First-principles data

## As2BiMg6Sb (No. 42)
PET-MAD-S 1.6 (machine-learned potential) results
G_Hill: 25.93 GPa
Young's modulus E in the Hill approximation: 64.24 GPa
ω_max(Γ) of the simulation cell: 322.9 cm^-1
alloy formation enthalpy from the Pm parent compounds Mg3AsSb and Mg3AsBi: 0.222 meV per atom

## cubic O3SrTi
PBEsol+U results
G_Hill: 117.5 GPa
Young's modulus E in the Hill approximation: 288.2 GPa
elastic modulus C11: 339.3 GPa
elastic modulus C12: 94.03 GPa
elastic modulus C44: 114.1 GPa
measured: shear modulus = 116.8 GPa, Young's modulus = 285 GPa, C11 = 311.6 GPa (cubic perovskite, single crystal, 295 K, resonant ultrasound spectroscopy), C12 = 100.64 GPa (cubic, single crystal, 298 K), C44 = 123.6 GPa (single crystal, 293 K, ultrasonic)